Cs3Zr2P5S18 (Cc): theory against experiment

Volume. Calculations give 28.09 Å³/atom with r²SCAN+rVV10. Measurements give 28.04 Å³/atom (diffraction).